Computed values

| formula | space group | case | functional | remark | result | expt. |
|---|---|---|---|---|---|---|
| TaTe2 | Cmce | on the lattice of ReTe2 | r2SCAN | - | DOS near EF (about ±0.4 eV) 0.545 states/eV per atom | - |
| TeSeMoO9 | Amm2, no. 38 | - | PBE | doubtful | DOS near EF (about ±0.4 eV) 0.281 states/eV per atom | - |
| ordered NiGe0.5Si0.5 | Pmm2, no. 25 | - | PBE | - | DOS near EF (about ±0.4 eV) 0.288 states/eV per atom | - |
| TiWS3Se | P3m1, no. 156 | - | GFN1-xTB (tight binding) | doubtful: it relaxed to a cell whose proportions differ from the given one's by over 8% | DOS near EF (about ±0.4 eV) 0.457 states/eV per atom | - |
| AgZr2 | Fd-3m, no. 227 | - | AM05 | - | DOS near EF (about ±0.4 eV) 1.313 states/eV per atom | - |
| Hf6C5 | C2/m, no. 12 | +1.6% biaxial strain in the (001) plane | LDA | - | DOS near EF (about ±0.4 eV) 0.236 states/eV per atom; strain-induced change in total energy 10.07 meV/atom; mean in-plane normal stress in the tension-positive convention 7.384 GPa | - |
| NiS | Fm-3m, no. 225 | - | LDA | - | DOS near EF (about ±0.4 eV) 0.648 states/eV per atom; Voigt–Reuss–Hill shear modulus 57.48 GPa; isotropic Young's modulus in the Voigt–Reuss–Hill (VRH) scheme 155.0 GPa; c11 244.1 GPa; c12 118.9 GPa; c13 148.4 GPa | - |
| Ba2Ni5Ge4 | C2/m | - | r2SCAN | - | DOS near EF (about ±0.4 eV) 0.558 states/eV per atom | - |
| Mo3ReS6Se2 | Cm, no. 8 | +3% shear strain between [100] and [010] | GFN1-xTB (tight binding) | - | DOS near EF (about ±0.4 eV) 0.237 states/eV per atom | - |
| beta-Cu2P2O7 | C2/m, no. 12 | at 12 GPa | PBEsol | - | DOS near EF (about ±0.4 eV) 0.233 states/eV per atom; largest local spin magnetic moment μ_spin 0.643 μB | - |
| VMoO5 | P4/n, no. 85 | - | LDA | - | DOS near EF (about ±0.4 eV) 0.233 states/eV per atom; spin polarization near the Fermi level 24.86 %; largest local spin magnetic moment μ_spin 0.603 μB | ordered moment 0.41 μB (for V, 2 K, neutron powder diffraction) |
| PdNi9Al2 | P4/mmm | -3% biaxial strain in the (001) plane | rSCAN | - | DOS near EF (about ±0.4 eV) 0.926 states/eV per atom; spin polarization near the Fermi level -54.68 %; largest local spin magnetic moment μ_spin 0.644 μB | - |
| IrCuAl2 | Cmmm, no. 65 | - | LAK | - | DOS near EF (about ±0.4 eV) 0.360 states/eV per atom | - |
| NiPdRh4S8 | F-43m | -2.4% biaxial strain in the (001) plane | PBE | - | DOS near EF (about ±0.4 eV) 0.602 states/eV per atom; strain-induced change in total energy 9.769 meV/atom; mean in-plane normal stress in the tension-positive convention -3.684 GPa | - |
| WMoIrO9 | P4mm, no. 99 | - | rSCAN | doubtful: the average over energy may be far from the value at the Fermi level itself, and can even change the other way | DOS near EF (about ±0.4 eV) 0.263 states/eV per atom | - |
| Ta2N2PI | Pc, no. 7 | - | r2SCAN | - | DOS near EF (about ±0.4 eV) 0.347 states/eV per atom | - |
| CoGe2 | Cmce, no. 64 | +1% biaxial strain in the (001) plane | r2SCAN | - | DOS near EF (about ±0.4 eV) 0.383 states/eV per atom; strain-induced change in total energy 2.430 meV/atom; mean in-plane normal stress in the tension-positive convention 2.814 GPa | - |
| In2PI | P3m1, no. 156 | at 4.5 GPa | PBE+D3(BJ) | - | DOS near EF (about ±0.4 eV) 0.233 states/eV per atom | - |
| Ag2GeO3 | Cmc21, no. 36 | - | PBE+D3(BJ) | doubtful | DOS near EF (about ±0.4 eV) 0.070 states/eV per atom | - |
| Mn2CoNiP2 | P21/m, no. 11 | - | PBEsol | - | DOS near EF (about ±0.4 eV) 0.584 states/eV per atom; spin polarization near the Fermi level -40.96 %; largest local spin magnetic moment μ_spin 2.365 μB | - |
| PdCrO2 | C2/m, no. 12 | +1.5% uniaxial strain along [010] | PBE | doubtful: the average over energy may be far from the value at the Fermi level itself, and can even change the other way | DOS near EF (about ±0.4 eV) 0.314 states/eV per atom | - |
| Zn3S4 | Fd-3m, no. 227 | - | RPBE | - | DOS near EF (about ±0.4 eV) 0.724 states/eV per atom | - |
| CdCuAl4O8 | F-43m, no. 216 | - | PBE | doubtful | DOS near EF (about ±0.4 eV) 0.241 states/eV per atom; spin polarization near the Fermi level -77.93 % | - |
| NbMo3S8 | Imm2 | - | PBE+rVV10L | doubtful | DOS near EF (about ±0.4 eV) 0.241 states/eV per atom | - |
| YMn3Nb3Ge6 | P6mm, no. 183 | +0.8% biaxial strain in the (0001) plane | r2SCAN | - | DOS near EF (about ±0.4 eV) 0.520 states/eV per atom; spin polarization near the Fermi level -0.52 %; largest local spin magnetic moment μ_spin 2.687 μB | - |
| TaW2Mo2C5 | P3m1, no. 156 | +3% shear strain between [0001] and [1-100] | r2SCAN | - | DOS near EF (about ±0.4 eV) 0.278 states/eV per atom; strain-induced change in total energy 7.148 meV/atom; shear stress 7.159 GPa | - |
| Au7Pd3Sn2Bi3 | P3m1 | - | r2SCAN | - | DOS near EF (about ±0.4 eV) 0.375 states/eV per atom | - |
| hexagonal Mg2Ni | - | +0.5% biaxial strain in the (11-20) plane | PBEsol | - | DOS near EF (about ±0.4 eV) 0.500 states/eV per atom; strain-induced change in total energy 0.360 meV/atom; mean in-plane normal stress in the tension-positive convention 0.709 GPa | - |
| hcp Si | P63/mmc | - | LAK | - | DOS near EF (about ±0.4 eV) 0.378 states/eV per atom | - |
| NbMo3S7Se | Pm, no. 6 | +3% biaxial strain in the (001) plane, other dimensions held | GFN1-xTB (tight binding) | doubtful: it relaxed to a cell whose proportions differ from the given one's by over 8% | DOS near EF (about ±0.4 eV) 0.456 states/eV per atom; strain-induced change in total energy 16.50 meV/atom; mean in-plane normal stress in the tension-positive convention 4.588 GPa | - |
| WMo2VSe8 | Pmm2, no. 25 | - | rev-vdW-DF2 | doubtful | DOS near EF (about ±0.4 eV) 0.285 states/eV per atom | - |
| Nb2MoRu9 | P4/mmm, no. 123 | - | PBE | - | DOS near EF (about ±0.4 eV) 1.062 states/eV per atom | - |